Computed values

With DFT-r2SCAN, we obtain for ZnBeSe2 [I-42d] (+1.5% shear strain between [110] and [001]) a calculated direct band gap of 3.111 eV.
Calculations on niobium monoselenide (NbSe) [P6_3/mmc] with DFT-PBEsol yield a density of electronic states g(E) within roughly 0.2 eV on either side of the Fermi level of 0.732 states/eV per atom and an average band velocity magnitude at EF of 4.984 10⁵ m/s.
Calculations on Bi3SbS4Br4 [P1] with HSE06+D3(BJ) yield an electron band mass of 0.30 mₑ.
Calculations on BeLi2Cl4 [I-42m] with DFT-HSE06 (remark: without LO-TO splitting) yield a maximum zone-center phonon frequency (no LO-TO splitting) of 551 cm⁻¹.
With DFT-r2SCAN, we obtain for CsKRb2Mg4P4 [I4mm] (+1% biaxial strain in the (100) plane) a total (electronic + ionic) dielectric constant of 10.5.
Calculations on Au2HgSnSeTe3 [Cm] with DFT (LDA) yield a density of electronic states g(E) within roughly 0.2 eV on either side of the Fermi level of 0.168 states/eV per atom.
With DFT-HSE06, we obtain for SrPbFeNbO6 [F-43m] (remark: not the ground state) a maximum local spin moment of 4.190 μB.
With DFT-r2SCAN, we obtain for GeSiC2 [R3m] (+1% uniaxial strain along [0001]) a mean strain normal to the load axis of -0.066 %.
Calculations on LaGaSe2 [P21] (+2% biaxial strain in the (001) plane) with TASK yield a calculated electronic band gap of 1.42 eV.
With PET-OMAD-S (machine-learned potential), we obtain for YTaAs [I4/mmm] (+1.5% biaxial strain in the (001) plane) an E_strained − E_unstrained of 6.276 meV per atom and an average in-plane stress (tensile positive) of 3.328 GPa.
With MS0, we obtain for VTiSiGe3 [C2] a density of electronic states g(E) within roughly 0.2 eV on either side of the Fermi level of 0.384 states/eV per atom.
Calculations on In3AuAs4 [I-42m] with MS-PBEl yield a density of electronic states g(E) within roughly 0.2 eV on either side of the Fermi level of 0.502 states/eV per atom.
Calculations on KAu3S2 [P-3m1] with DFT-HSE06 yield a cell volume per atom of 29.3 Å³/atom.
Calculations on chalcopyrite zinc germanium phosphide [I-42d] (+1% biaxial strain in the (110) plane) with HSEsol+SOC yield a calculated direct band gap of 1.944 eV, an E_strained − E_unstrained of 2.349 meV per atom and an average in-plane stress (tensile positive) of 1.898 GPa. Experiment gives unstrained ZnGeP2 (chalcopyrite, I-42d) a smallest direct gap of 2.37 eV (300 K, A transition, pseudodirect material).
Calculations on barium digermanate (BaGe2O5) [C2/c] with DFT-r2SCAN (remark: doubtful) yield a hole eff. mass (directional harmonic avg.) of 3.202 mₑ.
Calculations on V3Al [Pm-3n] (-0.75% uniaxial strain along [110]) with MACE-MPA-0 (machine-learned potential) yield a cell volume per atom of 13.9 Å³/atom.
With DFT-r2SCAN, we obtain for β-MoB2 [R-3m] (at 10 GPa) a relative volume change of -2.995 %.
Calculations on TiNb3C2N2 [I4/mmm] with HSE12s yield a calculated electronic band gap of 0.00 eV.
With PET-MAD-S 1.6 (machine-learned potential), we obtain for ZrTiSb [P4/nmm] a second-order elastic constant C44 of 24.49 GPa and a VRH Poisson's ratio of 0.386.
With DFT-HSE06, we obtain for YLuV2Se8 [I-4] a D_calc of 5.607 g/cm³, an avg. NN distance rNN of 2.383 Å, a unit-cell edge length a of 6.355 Å, a lattice parameter c of 14.63 Å, an average distance from Y to its 8 nearest neighbors of 2.991 Å and an average distance from Lu to its 8 nearest neighbors of 2.961 Å.
With WC, we obtain for BaHfAs2 [P63/mmc] a cell volume per atom of 25.6 Å³/atom.
Calculations on La2CuGaSb [P4/mmm] with DFT-r2SCAN yield a density of electronic states g(E) within roughly 0.2 eV on either side of the Fermi level of 0.615 states/eV per atom.
With MS0, we obtain for SnTiSe2Te2 [P2/m] a density of electronic states g(E) within roughly 0.2 eV on either side of the Fermi level of 0.305 states/eV per atom.
Calculations on PdNi2Sn4 [R-3m] (at 12 GPa) with DFT-PBEsol yield a calculated electronic band gap of 0.00 eV.
Calculations on monoclinic zinc tungstate (+2% uniaxial strain along [010]) with DD-RSH-CAM yield a calculated electronic band gap of 5.69 eV.
With PBE0-1/3, we obtain for Sr2BeN2 [I4/mmm] (on the lattice of Ca2BeN2) a calculated electronic band gap of 3.38 eV.
Calculations on NiCu3Ag2 [P-3m1] (-1% uniaxial strain along [0001]) with r2SCAN+SOC yield a density of electronic states g(E) within roughly 0.2 eV on either side of the Fermi level of 0.450 states/eV per atom, an E_strained − E_unstrained of 0.571 meV per atom and a tension-positive uniaxial stress of -1.729 GPa.
Calculations on Pt3Ag5 [R-3m] with PET-OMAD-S (machine-learned potential) yield a modulus of rigidity (Hill average) of 52.85 GPa, a Hill-averaged Young's modulus of 143.3 GPa, a second-order elastic constant C11 of 272.7 GPa, a second-order elastic constant C12 of 131.5 GPa, a second-order elastic constant C13 of 109.0 GPa and a second-order elastic constant C33 of 249.6 GPa.
Calculations on HfZrZnIn [P4mm] with PET-OMAD-S (machine-learned potential) yield a bulk modulus of 103 GPa.
Calculations on SrCaS2 [P4/mmm] (+3% biaxial strain in the (001) plane) with PET-MAD-S 1.6 (machine-learned potential) yield an E_strained − E_unstrained of 17.77 meV per atom and an average in-plane stress (tensile positive) of 3.457 GPa.
Calculations on vanadium monoboride (VB) [I4_1/amd] with PET-OMAD-S (machine-learned potential) yield a cell volume per atom of 8.8 Å³/atom. Experiment gives VB (Cmcm) a volume of 9.16 Å³/atom (295 K, diffraction).
Calculations on SnMoS4 [Pm] with PBEsol+DMFT yield a calculated electronic band gap of 0.00 eV.